DFT results

PBE+D3(BJ) run on ZrS2 (P-3m1), -2.25% biaxial strain in the (0001) plane finished: static dielectric constant = 39.4 [lab value: unstrained ZrS2 (CdI2 type, P-3m1): static permittivity = 34.5 (in the basal plane, 298 K, from oscillator fit to reflectance, infrared reflectance)]
PBE run on Al₄SbPAs₂ (Pm), -1% biaxial strain in the (001) plane finished: theoretical band-gap energy = 0.64 eV
PBEsol run on B2 MgLa (Pm3̄m) finished: density ρ = 4.548 g cm⁻³, mean nearest-neighbor separation = 3.383 Å, lattice parameter a = 3.906 Å, La-site bond length averaged over the 8 nearest neighbours = 3.383 Å [lab value: a = 3.97 Å (CsCl type)]
PBE+U run on EuAuSiGe₂ (Cmmm) finished: average volume per atom = 22.0 Å3/atom
PBE run on NbWO₅ (I4mm), at 8 GPa finished: volume change = -5.754 %
PBE+D3(BJ) run on trigonal Se (P3₁21), +1% uniaxial strain along [11-20] (remark: doubtful: it relaxed to a cell whose proportions differ from the given one's by over 8%) finished: theoretical band-gap energy = 0.48 eV [lab value: unstrained Se (hexagonal (grey, metallic), P3121): band gap = 1.79 eV (300 K)]
PBEsol run on BaAl₂ZrO₆ (I4̄2m) finished: average volume per atom = 10.7 Å3/atom
LDA run on SnSiGe2 (P3m1), +3% biaxial strain in the (0001) plane (remark: without LO-TO splitting) finished: maximum zone-center phonon frequency (no LO-TO splitting) = 342 cm-1
PBE run on W₃MoFe₈ (P3m1) (remark: doubtful) finished: average volume per atom = 12.2 Å3/atom
PBEsol run on LaNi2Zn (P63/mmc), +2.4% biaxial strain in the (0001) plane finished: average volume per atom = 16.1 Å3/atom
r2SCAN run on HfTiO4 (Pmn21), at 20 GPa finished: average volume per atom = 10.5 Å3/atom
r2SCAN run on Li₈PtO₆ (R3̄), at 2.5 GPa finished: theoretical minimum vertical band gap = 2.660 eV
PBEsol run on ZrTiO₄ (Cmmm), +2% uniaxial strain along [100] finished: maximum first-shell Zr–neighbour separation r_max = 2.110 Å, ⟨ε⊥⟩ = -0.331 %
r2SCAN run on Cu3Au-type MnPt₃, at 1.5 GPa finished: average volume per atom = 14.9 Å3/atom [lab value: MnPt3 (Pm-3m) at ambient pressure: volume = 14.80 Å³/atom (diffraction)]
PBE run on VTe2, sheet, on the lattice of TaTe2 finished: workfunction = 4.74 eV
PBE run on HfZrO₄ (Pc), +2.25% biaxial strain in the (010) plane finished: average volume per atom = 11.8 Å3/atom